Computed values

Crystal; Space group; measured; Theory; Mean atomic volume [Å³/atom]
Zr₅Te₆; #164; -; r2SCAN+rVV10; 25.8
orthorhombic gadolinium scandate; -; volume 12.47 Å³/atom (diffraction); r²SCAN; 12.5